DFT results

rev-vdW-DF2 run on BiVCl (P3m1) finished: ⟨v_F⟩ = 1.806 10⁵ m/s, max. atomic spin moment m_s = 1.050 Bohr magnetons
DFT (PBE) run on Pd₃Sc (Pm3̄m), at the lattice parameters of LaPd₃ finished: ⟨v_F⟩ = 3.756 10⁵ m/s, intraband plasma frequency ω_p (isotropic average) = 4.241 eV, (ρλ)_avg over directions = 14.43 10⁻¹⁶ Ω m²
DFT (PBEsol) run on Heusler SnCo₂Ti (Fm3̄m), -1% [110] uniaxial strain finished: ⟨v_F⟩ = 2.670 10⁵ m/s, max. atomic spin moment m_s = 1.006 Bohr magnetons, strain energy per atom = 1.065 meV atom⁻¹, tension-positive uniaxial stress = -2.281 GPa [lab value: unstrained SnCo2Ti (Fm-3m): ordered moment 1.03 μB (for Co, Moment per Co)]
DFT (PBE) run on hafnium nitride (P6₃/mmc), +1.2% [0001] uniaxial strain (remark: doubtful) finished: ⟨v_F⟩ = 5.044 10⁵ m/s
DFT (LDA) run on L12 Ni₃Ge, at the lattice parameters of Ni₃Si finished: ⟨v_F⟩ = 1.730 10⁵ m/s, max. atomic spin moment m_s = 0.000 Bohr magnetons
DFT (PBEsol) run on Ag (Fm-3m) finished: ⟨v_F⟩ = 14.15 10⁵ m/s, shear modulus (VRH average) = 35.72 GPa, polycrystalline Young's modulus (Hill) = 97.45 GPa, C11 = 144.8 GPa, C12 = 106.9 GPa, C44 = 54.45 GPa [lab value: shear modulus 30.3 GPa (293 K, isotropic aggregate), Young's modulus 79 GPa (polycrystal, 291 K, worked, static or longitudinal vibrations), C11 124 GPa (fcc, 298 K), C12 93 GPa (cubic, single crystal, 298 K, adiabatic), C44 46 GPa (cubic, single crystal, 298 K)]
DFT (LDA) run on silver chromium diselenide (R3̄m) finished: ⟨v_F⟩ = 2.800 10⁵ m/s, max. atomic spin moment m_s = 2.964 Bohr magnetons [lab value: AgCrSe2 (hexagonal delafossite-type, polar R3m): ordered moment 2.53 μB (for Cr, 1.5 K, neutron powder diffraction)]
DFT (PBE) run on FeCl2 (Fm-3m) (remark: not the ground state) finished: ⟨v_F⟩ = 0.437 10⁵ m/s, spin polarization near the Fermi level = -100 %, max. atomic spin moment m_s = 3.425 Bohr magnetons [lab value: FeCl2 (hexagonal, R-3m): ordered moment 4.4 μB (for Fe, neutron diffraction)]
r2SCAN+SOC run on Ti₂SeS (Imm2), biaxial ε_∥ = +1.5%, (100) plane finished: ⟨v_F⟩ = 2.330 10⁵ m/s
LDA (VWN) run on SnCdS₂ (P4mm) finished: ⟨v_F⟩ = 3.781 10⁵ m/s
optB88-vdW run on cubic Sn₃Y finished: ⟨v_F⟩ = 6.755 10⁵ m/s, shear modulus (VRH average) = 15.91 GPa, polycrystalline Young's modulus (Hill) = 43.74 GPa, C11 = 68.68 GPa, C12 = 53.12 GPa, C44 = 25.57 GPa
DFT (PBEsol) run on GaInNSb (P3m1) (remark: doubtful) finished: ⟨v_F⟩ = 4.414 10⁵ m/s